| compound | space group | case | theory | remark | calculated energy band gap [eV] | lab value |
|---|---|---|---|---|---|---|
| Ba₂NdAlO₅ | P2₁ | - | hybrid DFT (HSE06) | 4f levels left out | 5.37 | - |
| CaBi2Nb2O9 | Cmc21 | - | hybrid DFT (HSE06) | - | 4.02 | band gap 3.46 eV (orthorhombic) |
| ZnMoO4 | P2/c | - | hybrid DFT (HSE06) | - | 3.49 | optical gap 3.17 eV (at an unstated temperature, by optical absorption, on a powder of microcrystals) |
| Ag₂CdSiSeS₃ | Pmn2₁ | - | r2SCAN+rVV10 | - | 1.25 | - |
| AgHg2GaSe2S2 | Cm | - | hybrid DFT (HSE06) | - | 0.69 | - |
| SnGeO₄ | I-4 | - | hybrid DFT (HSE06) | - | 4.64 | - |
| InAsSe | Pbam | - | hybrid DFT (HSE06) | - | 1.56 | - |
| Ba₃Lu₂O₆ | Cmce | - | DD-r2SCANH with spin-orbit coupling | - | 4.84 | - |
| LaCoN₃ | P2₁/c | - | hybrid DFT (HSE06) | - | 0.96 | - |
| SO₂F₂ | P4₁2₁2 | - | hybrid DFT (HSE06) | - | 8.37 | - |
| Mg₅Te₄S | I-4m2 | start: r²SCAN | GW (G₀W₀@r2SCAN) | - | 3.93 | - |
| Ca₂Bi₂O₂Se₃ | C2/m | - | hybrid DFT (HSE06) | - | 1.16 | - |
| Bf-TiB | - | - | DFT (r2SCAN) | - | 0.00 | TiB (Pnma): band gap 0 eV (a metal, no gap) |
| Zr₃TiO₈ | I-42m | - | hybrid DFT (HSE06) | - | 5.13 | - |
| Ag₂MgGeTe₄ | I-42m | - | hybrid DFT (HSE06) | - | 0.81 | - |
| CdZn₂S₃ | Cc | - | r2SCAN+rVV10 | - | 2.17 | - |
| orthorhombic La₂TiO₅ | - | - | DD-r2SCANH with spin-orbit coupling | - | 6.07 | - |
| InGeS3 | R-3 | - | hybrid DFT (HSE06) | - | 2.24 | - |
| Cd₂P₂O₇ | P-1 | - | hybrid DFT (HSE06) | - | 4.70 | - |
| ZrTi3 | P63/mmc | - | DFT (r2SCAN) | - | 0.00 | Ti0.75Zr0.25 (alloy, α (hcp), P63/mmc): band gap 0 eV (a metal, no gap) |
| RbCuZrTe₃ | P2₁/m | - | hybrid DFT (HSE06) | - | 0.58 | - |
| BaTi₂O₅ | Pnma | - | r2SCANh | - | 4.26 | BaTi2O5 (C2): band gap 3.4 eV (single crystal, optical absorption edge) |
| BaNi₂F₆ | P-31m | - | r2SCAN+U | - | 5.08 | - |
| CdNpO₄ | Cmmm | - | hybrid DFT (HSE06) | - | 3.26 | - |